First-principles data

Ca2SnO4 (space group Pbam) by r2SCAN meta-GGA → electronic part of the relative permittivity (ε$_{el}$) 3.66, lattice contribution to the permittivity ε$_{latt}$ 8.02, refractive index 1.91, n$_{max}$ − n$_{min}$ 0.058, below-bandgap Fresnel reflectance 0.098, high-frequency polarizability α$_∞$ 10.2 Å³ per formula unit
elpasolite BiF6KRb2 by r2SCAN meta-GGA (remark: has imaginary modes) → electronic part of the relative permittivity (ε$_{el}$) 2.14, refractive index 1.46, n$_{max}$ − n$_{min}$ 0.000, below-bandgap Fresnel reflectance 0.035, high-frequency polarizability α$_∞$ 14.0 Å³ per formula unit, highest infrared-active longitudinal optical mode frequency 425 cm⁻¹
lithium hydroxide (space group P4/nmm) by r²SCAN and r²SCAN+rVV10 → electronic part of the relative permittivity (ε$_{el}$) 2.23, lattice contribution to the permittivity ε$_{latt}$ 3.95, refractive index 1.49, n$_{max}$ − n$_{min}$ 0.029, below-bandgap Fresnel reflectance 0.039, high-frequency polarizability α$_∞$ 1.77 Å³ per formula unit; vs experiment: refractive index 1.46 (tetragonal, at 589 nm, single value for anisotropic crystal)
SrGe2F6 (space group C2/m) by r²SCAN and r²SCAN+rVV10 → electronic part of the relative permittivity (ε$_{el}$) 2.60, lattice contribution to the permittivity ε$_{latt}$ 4.42, refractive index 1.61, n$_{max}$ − n$_{min}$ 0.150, below-bandgap Fresnel reflectance 0.055, high-frequency polarizability α$_∞$ 12.0 Å³ per formula unit
PbAs2O6 (space group P-31m) by r2SCAN meta-GGA → electronic part of the relative permittivity (ε$_{el}$) 4.12, lattice contribution to the permittivity ε$_{latt}$ 14.4, refractive index 2.03, n$_{max}$ − n$_{min}$ 0.001, below-bandgap Fresnel reflectance 0.115, high-frequency polarizability α$_∞$ 13.9 Å³ per formula unit; vs experiment: refractive index 2.2 (mean index, visible light)
SrRhTeO$_6$ (space group P$\bar{3}$1c) by r²SCAN and HSE06 → electronic part of the relative permittivity (ε$_{el}$) 4.10, lattice contribution to the permittivity ε$_{latt}$ 5.87, refractive index 2.03, n$_{max}$ − n$_{min}$ 0.414, below-bandgap Fresnel reflectance 0.115, high-frequency polarizability α$_∞$ 15.4 Å³ per formula unit
Cs$_3$Ga$_2$F$_9$ (space group P6$_3$/mmc) by HSE06 hybrid DFT → electronic part of the relative permittivity (ε$_{el}$) 2.15, refractive index 1.47, n$_{max}$ − n$_{min}$ 0.004, below-bandgap Fresnel reflectance 0.036, high-frequency polarizability α$_∞$ 16.8 Å³ per formula unit
K6CdO4 (space group P63mc) by HSE06 hybrid DFT → electronic part of the relative permittivity (ε$_{el}$) 2.95, refractive index 1.72, n$_{max}$ − n$_{min}$ 0.007, below-bandgap Fresnel reflectance 0.070, high-frequency polarizability α$_∞$ 20.2 Å³ per formula unit
Ba$_4$OSe$_3$ (space group Pmm2) by r²SCAN and r²SCAN+rVV10 (remark: has imaginary modes) → electronic part of the relative permittivity (ε$_{el}$) 4.62, refractive index 2.15, n$_{max}$ − n$_{min}$ 0.006, below-bandgap Fresnel reflectance 0.133, high-frequency polarizability α$_∞$ 34.4 Å³ per formula unit, highest infrared-active longitudinal optical mode frequency 329 cm⁻¹
K$_4$UO$_2$(PO$_4$)$_2$ (space group P4$_2$/nmc) by r2SCAN meta-GGA → electronic part of the relative permittivity (ε$_{el}$) 2.67, lattice contribution to the permittivity ε$_{latt}$ 5.16, refractive index 1.63, n$_{max}$ − n$_{min}$ 0.065, below-bandgap Fresnel reflectance 0.058, high-frequency polarizability α$_∞$ 24.1 Å³ per formula unit
NdHo$_3$S$_6$ (space group P2$_1$/m) by r2SCAN meta-GGA → electronic part of the relative permittivity (ε$_{el}$) 6.36, lattice contribution to the permittivity ε$_{latt}$ 9.26, refractive index 2.52, n$_{max}$ − n$_{min}$ 0.043, below-bandgap Fresnel reflectance 0.187, high-frequency polarizability α$_∞$ 35.8 Å³ per formula unit
layered perovskite Li$_2$SrTa$_2$O$_7$ (space group I4/mmm) by HSE06 hybrid DFT → electronic part of the relative permittivity (ε$_{el}$) 3.98, refractive index 2.00, n$_{max}$ − n$_{min}$ 0.055, below-bandgap Fresnel reflectance 0.110, high-frequency polarizability α$_∞$ 16.9 Å³ per formula unit
calcium metaplumbate (space group Pnma) by r2SCAN meta-GGA (remark: has imaginary modes) → electronic part of the relative permittivity (ε$_{el}$) 5.42, refractive index 2.33, n$_{max}$ − n$_{min}$ 0.045, below-bandgap Fresnel reflectance 0.159, high-frequency polarizability α$_∞$ 9.73 Å³ per formula unit, highest infrared-active longitudinal optical mode frequency 623 cm⁻¹
BaTiV$_2$O$_8$ (space group C2/m) by HSE06 hybrid DFT → electronic part of the relative permittivity (ε$_{el}$) 3.86, refractive index 1.96, n$_{max}$ − n$_{min}$ 0.123, below-bandgap Fresnel reflectance 0.106, high-frequency polarizability α$_∞$ 21.4 Å³ per formula unit
rubidium cadmium chloride (space group Pnma) by HSE06 hybrid DFT → electronic part of the relative permittivity (ε$_{el}$) 2.93, refractive index 1.71, n$_{max}$ − n$_{min}$ 0.039, below-bandgap Fresnel reflectance 0.069, high-frequency polarizability α$_∞$ 12.4 Å³ per formula unit; vs experiment: refractive index 1.694 (powder, at 589 nm, least principal value, grain immersion in white light)
NaPdZr$_2$F$_{11}$ (space group C2/m) by HSE06 hybrid DFT → electronic part of the relative permittivity (ε$_{el}$) 2.24, refractive index 1.50, n$_{max}$ − n$_{min}$ 0.017, below-bandgap Fresnel reflectance 0.040, high-frequency polarizability α$_∞$ 15.7 Å³ per formula unit